Computed values

BaPbNb2O6 in No. 123 (at the lattice parameters of BaPbTi2O6) was studied in PBEsol (remark: doubtful), where its density of states within about 0.2 eV of the Fermi level equals 0.260 states/eV per atom.

Within PBE, cobalt metal (Co) in No. 225 is found to have an elastic Debye temperature of 502.1 K. When it is measured, the Debye temperature is 410 K (cubic).

Within PBEsol, GeSi3 in No. 160 (under biaxial strain of +2% in the (0001) plane, other dimensions fixed) (remark: without LO-TO splitting) is found to have a highest zone-center phonon frequency of 468 cm-1. Measurements on Si0.75Ge0.25 (diamond-type random alloy, Fd-3m) find a highest zone-centre phonon of 502 cm⁻¹ (film, 300 K, Raman scattering).

ScGe2SbTe5 in No. 156 was studied in LDA, where its hole mass (harmonic mean over directions) equals 0.142 m_e.

alpha-zirconium was studied in TPSS, where its density of states within about 0.2 eV of the Fermi level equals 1.083 states/eV per atom and its mean Fermi velocity equals 3.270 10⁵ m/s.

K2ReF4Cl2 in No. 123 (at 3 GPa) was studied in PBE, where its change in volume equals -14.70 %.

Mg2CdSn5O8 in No. 6 was studied in rev-vdW-DF2 (remark: doubtful: the gap is so narrow that the bands may be inverted), where its hole mass (harmonic mean over directions) equals 1.712 m_e.

A freestanding sheet of aluminum trichloride (AlCl3) (biaxially strained in plane by -2%) was studied in PBEsol, where its ionization energy equals 7.7 eV.

ZrTaCN in No. 123 was studied in PBEsol, where its elastic Debye temperature equals 618.2 K.

tin(II) oxide (SnO) in No. 64 (relaxed from Cmc2_1) was studied in rev-vdW-DF2, where its formation energy equals -1.3 eV/atom. As measured, SnO (tetragonal, P4/nmm) has a formation enthalpy of -286 kJ/mol.

NbZr3Si2Ge2 in No. 6 was studied in PET-MAD-S 1.6 (machine-learned potential), where its volume equals 18 Å³/atom.

Within HSEsol, YSc3GaN5 in R3m is found to have a theoretical band gap of 1.3 eV.

double perovskite Ba2CoMoO6 (-2% biaxial strain parallel to (001)) was studied in r2SCAN (remark: doubtful: the cells may differ in a second way, such as a distortion that only some of them made, so their differences needn't come from the stated change), where its volume equals 13 Å³/atom. Experimentally, unstrained Ba2CoMoO6 (Fm-3m) has a volume of 13.22 Å³/atom (diffraction).

Within r2SCAN, Y6ScInN8 in No. 12 (uniaxial strain ε = +4.5% along [100]) is found to have a volume of 14 Å³/atom.

Within LDA, V2AlC MAX phase in P63/mmc (+2% uniaxial strain along [0001]) is found to have a volume of 12 Å³/atom.

Within PBEsol, a freestanding sheet of AgSbBr4 is found to have an ionization energy of 5.9 eV.

Zr3Ge3N8 in No. 44 (uniaxial strain ε = +2% along [001]) was studied in HSE06@PBE, where its theoretical smallest direct gap equals 2.148 eV.

β-Sn3N4 in P63/m (started as P63) was studied in r2SCAN, where its volume equals 17 Å³/atom.

Ni4AgCuSn2 in No. 6 was studied in AM05, where its density of states within about 0.2 eV of the Fermi level equals 0.596 states/eV per atom.

Within PBE+D3(BJ), PbSi4C7 in P-6 (on the lattice of GeSi4C7) is found to have a theoretical smallest direct gap of 0.282 eV.

Within GLLB-SC, CaGa2Se4 in I-4 is found to have a hole mass (harmonic mean over directions) of 1.188 m_e.

β-cuprous mercuric iodide in No. 121 was studied in GFN1-xTB (tight binding), where its bulk modulus equals 19 GPa.

MgZnSn4O10 in No. 38 (-1% biaxial strain parallel to (001)) was studied in PET-OMat-S (machine-learned potential), where its volume equals 13 Å³/atom.

CdZn3S4 in P3m1 (-1.2% uniaxial strain along [1-100]) was studied in PBEsol, where its mean transverse strain equals 0.371 %.

A freestanding sheet of Sb2Se2Te (biaxially strained in plane by +1.5%) was studied in PBE, where its ionization energy equals 5.6 eV.

Within PBE0@PBE, AlBN2 in No. 156 (uniaxial strain ε = -1.2% along [0001]) is found to have a theoretical band gap of 6.3 eV.

Within CHGNet 0.3.0 (machine-learned potential), InGaAlN3 in No. 36 (+1.5% biaxial strain parallel to (010)) is found to have a volume of 13 Å³/atom.

BiAs in R3m was studied in rVV10, where its volume equals 30 Å³/atom.

ZnGaAlO4 in R3m (+1.12% shear strain between [11-20] and [1-100]) was studied in PBEsol, where its mean distance to the nearest neighbour equals 1.923 Å, its shortest distance from Ga to its first shell of neighbours equals 1.804 Å and its longest distance from Ga to its first shell of neighbours equals 2.051 Å.

ZrTaSi4 in No. 38 was studied in SCAN (remark: doubtful: it includes the strain energy of another functional's geometry), where its formation energy equals -0.4 eV/atom.

Within TPSS, tungsten monophosphide (WP) in No. 187 (+3% biaxial strain parallel to (0001)) is found to have a theoretical band gap of 0.0 eV. When unstrained WP (B31, Pnma) is measured, the band gap is 0 eV (a metal, no gap).

SmCo4P2 in No. 136 was studied in PBE, where its formation energy equals -0.7 eV/atom.